DFT results

compound, space group, case, experiment, functional, V/N [Å3/atom]
PdCuZn, "I4mm, tetragonal", -, -, r2SCAN+rVV10, 13.0
LaAgZnSb2, "P3m1, trigonal", -, -, PBEsol, 26.0
HfNi5, "Cmmm, orthorhombic", +3% isotropic strain within the (100) plane, -, PET-OMAD-S (machine-learned potential), 12.1
hexagonal diamond Si, P63/mmc, -1.5% biaxial strain in the (10-10) plane, "unstrained Si (Fd-3m): volume = 20.02 Å³/atom (298 K, diffraction)", PBEsol, 19.6